Simulation summary

Q: What does PET-OMat-S (machine-learned potential) give for rhombohedral Ge$_2$SiN$_4$ [R3m, No. 160]?
A: The volume per atom is 10 Å³/atom.

Task: estimate the PET-OMat-S (machine-learned potential) result for orthorhombic RuCo$_2$Si$_6$ (ruthenium cobalt silicide) [Immm, No. 71].
Answer: bulk modulus B$_0$ 170 GPa

Task: estimate the DFT-PBE result for monoclinic MnCoNi$_6$ intermetallic [C2/m, No. 12] ((001) in-plane biaxial strain of -1%).
Answer: net magnetic moment μ 1.1 μB/atom

Q: What does DFT (r2SCAN) give for tetragonal Ba$_2$ZrSnO$_6$ (barium zirconium tin oxide) [P4/mmm, No. 123] (remark: doubtful)?
A: The m$_h$* (harmonic average over directions) is 1.215 m_e.

Q: What does DFT (r2SCAN) give for rhombohedral PbSb$_2$O$_6$ [R-3m, No. 166]?
A: The volume per atom is 13 Å³/atom.
Measurements on PbSb2O6 (P-31m) find a volume of 14.54 Å³/atom (diffraction).

Task: estimate the DFT-PBE result for EuPdPtAs2 [P4/nmm] (+3% biaxial strain in the (001) plane).
Answer: highest spin magnetic moment among all atomic sites 6.498 Bohr magnetons, elastic strain energy 9.514 meV atom⁻¹ and direction-averaged in-plane stress σ$_{ip}$ (positive for tension) 2.586 GPa

Task: estimate the DFT-PBE result for PtCo3Si4 [Amm2] (+1.5% biaxial strain in the (010) plane, other dimensions held).
Answer: net magnetic moment μ 0.2 μB/atom

Task: estimate the DFT (r2SCAN) result for hexagonal WTaSe$_2$Te$_2$ [P-6m2, No. 187] ([1-100] axis strained uniaxially by +1.6%).
Answer: mean density of states in a window of roughly ±0.2 eV centred on E$_F$ 0.505 states/eV per atom

Q: What does DFT-PBE give for rhombohedral ordered Hf$_{0.5}$Zr$_{0.25}$Ti$_{0.25}$N [R3m, No. 160] (remark: doubtful: it includes the strain energy of another functional's geometry)?
A: The E$_f$ is -1.7 eV per atom.

Q: What does DFT-PBE give for tetragonal La$_2$CrO$_6$ (lanthanum chromium oxide) [I-42m, No. 121] (under biaxial strain of -1.5% in the (001) plane, other dimensions fixed) (remark: doubtful)?
A: The m$_h$* (harmonic average over directions) is 2.453 m_e.

Q: What does DFT-PBE give for tetragonal W$_2$AuAl$_5$ intermetallic [P4/mmm, No. 123] (under biaxial strain of +1.5% in the (001) plane, other dimensions fixed)?
A: The average nearest-neighbor distance is 2.795 Å, the shortest Au–neighbor distance in the first coordination shell is 2.795 Å and the longest center-to-vertex distance in the Au coordination polyhedron is 2.833 Å.

Task: estimate the PET-OMAD-S (machine-learned potential) result for a sheet of GaS (on the lattice of GaSe) (remark: without LO-TO splitting).
Answer: highest-frequency Γ mode without LO–TO splitting 326 cm^-1

Q: What does DFT-PBEsol give for marcasite-type OsP$_2$?
A: The density ρ is 9.591 g cm⁻³, the average nearest-neighbor distance is 2.275 Å, the unit-cell parameter a is 5.095 Å, the cell parameter along the b axis is 5.888 Å, the cell parameter along the c axis is 2.911 Å and the mean P-site bond distance (CN = 6) is 2.526 Å.
In experiments on it, the density is 9.47 g/cm³ (orthorhombic) and a = 5.101, b = 5.902, c = 2.918 Å (on the paper's own axes).

Task: estimate the hybrid DFT (HSE06) result for cubic Zn$_4$VN$_4$ (zinc vanadium nitride) [P-43m, No. 215] (under 10 GPa).
Answer: highest spin magnetic moment among all atomic sites 1.135 Bohr magnetons

Task: estimate the DFT (LDA) result for rhombohedral Y$_2$Sc$_2$AlN$_5$ (yttrium scandium aluminum nitride) [R3m, No. 160] (remark: doubtful: it includes the strain energy of another functional's geometry).
Answer: E$_f$ -2.2 eV per atom

Task: estimate the WC result for tetragonal Ca$_3$Hf$_3$Sn$_2$C$_2$ (calcium hafnium tin carbide) [P-4m2, No. 115].
Answer: calculated energy band gap 0.0 eV